Simulation summary

Within r2SCAN+D3(BJ), Na₂La₂SbCl₅ [I4/mmm, tetragonal] (at 2 GPa) is found to have a lattice constant a of 5.989 Å, a lattice constant c of 17.28 Å, a density of 3.336 g/cm³, a mean distance to the nearest neighbour of 2.842 Å, a shortest distance from La to its first shell of neighbours of 2.725 Å and a longest distance from La to its first shell of neighbours of 2.995 Å. C₆H₄BrNO [P2₁/c, monoclinic] (at 2 GPa) was studied in r2SCAN+D3(BJ), where its volume equals 10 Å³ per atom. As measured, C6H4BrNO (P21/c) at ambient pressure has a volume of 12.52 Å³/atom (290 K, diffraction). Al4N2PSb [Amm2] was studied in DFT-r2SCAN, where its density of states within about 0.2 eV of the Fermi level equals 0.241 states/eV per atom. La2PdAuO6 [R-3] was studied in vdW-DF-C09 (remark: doubtful: it includes the strain energy of another functional's geometry), where its formation energy equals -2.0 eV per atom. Within MACE-MPA-0 (machine-learned potential), CuCdZn5O7 [R3m] is found to have an elastic constant C44 of 22.80 GPa, a Poisson's ratio (Hill average) of 0.381, a longitudinal speed of sound in a polycrystal of 5.312 km/s, a transverse speed of sound in a polycrystal of 2.327 km/s and an elastic Debye temperature of 333.4 K. PtTe₅ [Cmmm, orthorhombic] was studied in PBEsol+SOC, where its density of states within about 0.2 eV of the Fermi level equals 0.358 states/eV per atom. Within GW (G₀W₀@PBEsol), ordered MgS₀.₁₂₅Se₀.₈₇₅ [P3m1, trigonal] ((0001) biaxial strain, ε∥ = -4.5%, ε⊥ = 0) is found to have a calculated band gap of 4.3 eV. Cu6SnMoS8 [F-43m] (+5.4% shear strain between [110] and [001]) was studied in DFT-PBEsol, where its electron effective mass equals 0.14 electron masses. GeSn₈C [R3m, rhombohedral] (at 0.5 GPa) was studied in DFT-r2SCAN, where its volume equals 30 Å³ per atom. Within MACE-MPA-0 (machine-learned potential), Co2NiGa3 [P4/mmm] (-0.5% biaxial strain in the (001) plane) (remark: doubtful: it relaxed to a cell whose proportions differ from the given one's by over 8%) is found to have a volume of 12 Å³ per atom. ilmenite-type MgGeO₃ ([1-100] axis strained uniaxially by -0.5%) was studied in DFT-r2SCAN, where its calculated band gap equals 4.8 eV. In experiments on unstrained MgGeO3 (Pbca), the optical gap is 5.68 eV (polycrystal, 295 K, diffuse reflectance). Within DFT-r2SCAN, InGaAl₄P₂As₄ [C2/m, monoclinic] is found to have a lattice constant a of 6.384 Å, a lattice constant b of 11.47 Å, a lattice constant c of 6.405 Å, a density of 4.931 g/cm³, a mean distance to the nearest neighbour of 2.580 Å and a β of the conventional cell of 110.1 °. Within EAM (force field), Al2W3Ni [C2] (at 8 GPa) is found to have a volume of 15 Å³ per atom. Within TM, In2TeSe [P3m1] (P3m1 order with 0% unlike pairs) is found to have a calculated band gap of 0.5 eV. Within DFT-r2SCAN, PtAg [R-3m, rhombohedral] (at 7.5 GPa) is found to have a volume of 15 Å³ per atom. Co₆NiSn₂Si₂ [P3m1, trigonal] (in the Co₆NiGe₂Si₂ lattice) was studied in DFT-r2SCAN, where its density of states within about 0.4 eV of the Fermi level equals 0.642 states/eV per atom, its spin polarisation near the Fermi level equals -26.84 % and its largest spin moment on one atom equals 1.501 μB. Within DFT-HSE06, Nb2Ti3V4 [P-3m1] (+1% biaxial strain in the (0001) plane) is found to have a volume of 16 Å³ per atom. V₂TiMoS₈ [Pmm2, orthorhombic] was studied in DFT (LDA), where its calculated band gap equals 0.0 eV. Within SevenNet-l3i5 (machine-learned potential), SnSbSe₂ [P2₁/m, monoclinic] (-1% (001) biaxial strain) is found to have a volume of 28 Å³ per atom. Within GW (G₀W₀@HSE06), rocksalt YN [Fm-3m, cubic] ([001] axis strained uniaxially by +1.5%) is found to have a calculated smallest direct gap of 1.620 eV. Experimentally, unstrained YN (Fm-3m) has a smallest direct gap of 1.45 eV (powder, optical absorption edge). Within DFT-r2SCAN, TiNi₂Au [P4/mmm, tetragonal] is found to have an elastic Debye temperature of 336.4 K. Ti₆NbAl₅ [P2/m, monoclinic] was studied in DFT-HSE06, where its calculated band gap equals 0.0 eV. MnCo₃Pd [Imm2, orthorhombic] was studied in DFT-HSE06 (remark: doubtful: the result may owe much to the strain of another method's geometry), where its density of states within about 0.2 eV of the Fermi level equals 0.285 states/eV per atom, its spin polarisation near the Fermi level equals -30.04 % and its largest spin moment on one atom equals 3.737 μB. Within DFT-PBEsol, AuGaS₂ [I-42d, tetragonal] (remark: without LO-TO splitting) is found to have a highest zone-center phonon of 346 cm⁻¹. LiRuO3 [R3c] was studied in DFT-HSE06, where its calculated band gap equals 0.0 eV. GeTiO₃ [P4mm, tetragonal] (at 8 GPa) was studied in DFT-HSE06, where its change in volume equals -10.32 %. Within DFT-r2SCAN, Mo₂Ru₇Co₃ [Pm, monoclinic] (remark: doubtful) is found to have a volume of 13 Å³ per atom. FeMn [Pm-3m, cubic] was studied in MEAM (force field), where its volume equals 12 Å³ per atom. CS2 [Cmce] (-0.8% biaxial strain in the (001) plane) was studied in rVV10, where its onset of strong absorption (10 per μm) equals 2.887 eV, its reflectance at 589 nm equals 21.67 %, its refractive index at 589 nm equals 2.742, its extinction coefficient at 589 nm equals 0.000, its refractive index at 193 nm equals 1.758 and its extinction coefficient at 193 nm equals 0.298. C₆H₄ClNO₂ [P-1, triclinic] (at 1.5 GPa) was studied in DFT (LDA), where its electron effective mass equals 1.36 electron masses. Within rev-vdW-DF2, PbInN [P4/nmm] is found to have a volume of 21 Å³ per atom. Y₃Al₃In₂N₈ [P2/m, monoclinic] was studied in DFT-r2SCAN, where its hole mass (harmonic mean over directions) equals 0.682 m_e.